Computed values

When LiO in C2/m is calculated with HSE06 hybrid DFT, the calculated bandgap energy is 4.87 eV. Measurements on LiO (P63/mmc) find an optical gap of 3.0 eV (powder, 295 K, UV/Vis diffuse reflectance).
We ran r2SCAN meta-GGA on Cs₂PdF₃Cl in Amm2 and found that its average volume per atom is 26.2 A^3/atom.